Within rev-vdW-DF2, Fe on a lattice site (FePt) in Pt (1 in 27) is found to have a spin polarization near the Fermi level of -4.51 % and a largest on-site spin moment of 3.264 μ_B. Within r²SCAN+rVV10, Cr2VScO6 (R3, no. 146) is found to have a largest on-site spin moment of 2.538 μ_B. Within r2SCAN, a neutral vacancy on the Se sublattice (VSe) in CdFr2Se2 (Ibam, no. 72) (30-atom cell, from the pure elements) is found to have a formation energy of 3.10 eV. Experimentally, GeS2 (phase not stated) has a band gap of 3.4 eV. GeS2 (P42/nmc, no. 137) was studied in DD-RSH-CAM, where its calculated largest gap near E_F equals 2.767 eV and its calculated energy of the lowest unoccupied state relative to the highest occupied state equals 2.767 eV. Within r2SCAN, C substituting for P in In2Ga2PAs3 (C2) (1 in 4) is found to have a cell parameter a of 12.84 Å, a b of 5.791 Å, a length of lattice vector c of 5.784 Å, an average distance from the impurity site to the 4 nearest atoms of 2.129 Å and a change in cell volume per atom of -2.895 %. Within HSE06, Sr3BaPo4 (Pm-3m, no. 221) is found to have an atomic volume of 41.6 Å^3/atom. Within PBEsol, a (10-10) slab of MnTaGe (P-62m, no. 189) (22.2 Å film) is found to have a near-Fermi-level density of states (DOS, window half-width ≈ 0.2 eV) of 0.713 states/eV per atom, a spin polarization near the Fermi level of 7.51 % and a largest on-site spin moment of 2.664 μ_B. Within r2SCAN, Al4NiRh5 (P4/mmm, no. 123) is found to have a cell parameter a of 2.973 Å and a length of lattice vector c of 14.78 Å. A (010) slab of Ga2SSeTe (Cc, no. 9) (10.3 Å film) was studied in r²SCAN-L (remark: doubtful: it includes the strain energy of another functional's geometry), where its surface energy per unit area equals 0.56 J/m^2. Within vdW-DF-C09, Ba4Se3Te (I4/mmm, no. 139) is found to have a B_0 of 40 GPa. Within TASK, a nanosheet of Mn2PbBr6 (C2/m, no. 12) (1 layer) (remark: doubtful) is found to have a conduction-band effective mass of 2.62 m_e. A substitutional vanadium impurity at the Mn site in Rh5MnSc2B2 (P4/mbm, no. 127) (1 in 4) was studied in r2SCAN (remark: not the ground state), where its cell parameter a equals 9.312 Å, its length of lattice vector c equals 3.054 Å, its average distance from the impurity site to the 8 nearest atoms equals 2.581 Å and its change in cell volume per atom equals -0.133 %. Ac4Ag4O4SeS3 (I4mm) was studied in TASK, where its conduction-band effective mass equals 0.34 m_e. Ca3MgTi4O12 (Pm) was studied in PBEsol (remark: doubtful), where its conduction-band effective mass equals 0.90 m_e. Within SevenNet-l3i5 (machine-learned potential), a neutral Ti antisite on the Cu site (TiCu) in AlCuTi2 (Pmmm, no. 47) (32-atom cell, from the pure elements) is found to have a formation energy of 0.08 eV. Within HSEsol, a (010) slab of TiZrN (C2/m, no. 12) (6.3 Å film) is found to have a work function φ of 3.09 eV. Within r2SCAN, Cu2Zn3 (Fdd2) is found to have a cell parameter a of 8.717 Å, a b of 12.37 Å, a length of lattice vector c of 4.745 Å, a ρ of 8.393 g/cc, a mean nearest-neighbour distance of 2.503 Å and a shortest interatomic distance of 2.495 Å. Experimentally, CdAg (Pm-3m) has a volume of 18.46 Å³/atom (diffraction). Within PET-MAD-S 1.6 (machine-learned potential), B2 CdAg is found to have an atomic volume of 18.8 Å^3/atom. LaPdSn (P-62m) was studied in rev-vdW-DF2 (remark: doubtful: it includes the strain energy of another functional's geometry), where its E_form equals -0.88 eV atom⁻¹. Within PBEsol, Au substituting for Ni in La2Ni2Ga (P4/mbm) (1 in 12) is found to have a substitution energy of -0.67 eV. Within HSE06, NbAlSrO5 (C2/c, no. 15) is found to have an E_form of -3.11 eV atom⁻¹. Within WC, a neutral vacancy on the O sublattice (VO) (site 3 of 3) in Ti4CO5 (P-1, no. 2) (30-atom cell, from the pure elements) (remark: doubtful: it includes the strain energy of another functional's geometry) is found to have a formation energy of 5.37 eV. Within PBEsol+DMFT, Ag2CuNi4 (Cmcm, no. 63) is found to have a calculated band gap of 0.00 eV. A neutral S interstitial in Ta2ReS5Se (Cm) (36-atom cell) was studied in r²SCAN+D3(BJ), where its largest displacement of a host atom equals 1.059 Å.